DFT results

With PBEsol0, we obtain for SnSi$_{7}$ [#215] a calculated direct gap E$_{g}$,dir of 1.317 eV. Calculations on TeSO6 [R-3] (at 4.5 GPa) with DFT (PBEsol) yield a volume strain ε$_{V}$ of -3.113 %. With revTPSS, we obtain for HfZr$_{2}$TiO$_{8}$ [#82] (+3% uniaxial strain along [001]) an electron band mass of 2.96 m0. With MACE-MPA-0 (machine-learned potential), we obtain for SrCaHfIrO$_{6}$ [#82] a V/N of 13 Å3/atom. With DFT (PBEsol), we obtain for monoclinic InGaO$_{3}$ [#12] (-0.5% uniaxial strain along [010]) a longest center-to-vertex distance in the Ga coordination polyhedron of 1.873 Å and an average Poisson strain of 0.159 %. Calculations on NaVF$_{5}$ [#62] with PBE+U yield a lattice constant a of 6.448 Å, a lattice constant b of 8.241 Å and a lattice parameter c of 7.919 Å. In the lab, NaNbO3 (orthorhombic perovskite, Pbcm) shows a formation enthalpy of -1299 kJ/mol (powder, 298 K, oxide melt solution calorimetry with thermochemical cycle). With DFT (r2SCAN), we obtain for ilmenite-type sodium niobate an E$_{f}$ of -2.8 eV per atom. Calculations on a sheet of SnBiSbTe4 with revTPSS yield an electron band mass of 0.11 m0. Calculations on L12 Pt$_{3}$Ga (+1.5% uniaxial strain along [001]) with DFT (PBE) yield a mass per unit volume of 17.71 g/cc, a mean NN distance of 2.771 Å, a min. Ga–1NN distance of 2.771 Å, a longest center-to-vertex distance in the Ga coordination polyhedron of 2.799 Å and an average Poisson strain of -0.496 %. With SevenNet-l3i5 (machine-learned potential), we obtain for SnGe [P2] an E$_{f}$ of 0.1 eV per atom. Calculations on Ba$_{2}$SnTiO$_{6}$ [#123] (-1.5% biaxial strain in the (110) plane) with DFT (PBEsol) yield a strain energy per atom of 6.731 meV atom⁻¹ and a direction-averaged in-plane stress σ$_{ip}$ (positive for tension) of -5.286 GPa. Calculations on bcc silver with DFT (PBE) yield an electronic DOS in a window of about ±0.2 eV centered on the Fermi energy of 0.289 states/eV per atom, an average electron speed at the Fermi level of 13.66 10⁵ m/s, a C11 of 83.19 GPa, a C12 of 92.17 GPa and a C44 of 53.04 GPa. With DFT (PBE), we obtain for Y2RhZn [P4/mmm] (+3% biaxial strain in the (001) plane, other dimensions held) (remark: doubtful) an average electron speed at the Fermi level of 4.372 10⁵ m/s. With DFT (PBEsol), we obtain for Ta2GeSn [P-6m2] a mass per unit volume of 8.675 g/cc, a mean NN distance of 2.589 Å, a lattice constant a of 4.436 Å, a lattice parameter c of 12.43 Å and a mean bond length between the Ta site and its 4 nearest neighbours of 2.612 Å. Calculations on 3C-germanium carbide with DFT (PBEsol) yield a low-frequency dielectric constant of 11. Calculations on MoCr3 [Cmmm] (+2% uniaxial strain along [010]) with DFT (PBEsol) yield a V/N of 12 Å3/atom.